Calculated properties

Cu2ZnSnS4 in I-4; PBEsol; enthalpy of formation: -0.49 eV atom⁻¹; vs expt.: formation enthalpy -467.6 kJ/mol
MgCd4O5 in I4/m, tetragonal, uniaxial strain ∥ [100]: +2%; PBEsol; V/N: 12.5 Å³ per atom
Sr2Mg2ZnAu3Ga4 in Cm, monoclinic; r2SCAN+rVV10 (remark: doubtful: it includes the strain energy of another functional's geometry); enthalpy of formation: -0.57 eV atom⁻¹
V2Re2S3Te5 in P3m1, on the lattice of Mo2Re2S3Te5; HSE06 (remark: doubtful); net magnetic moment μ: 0.29 Bohr magnetons per atom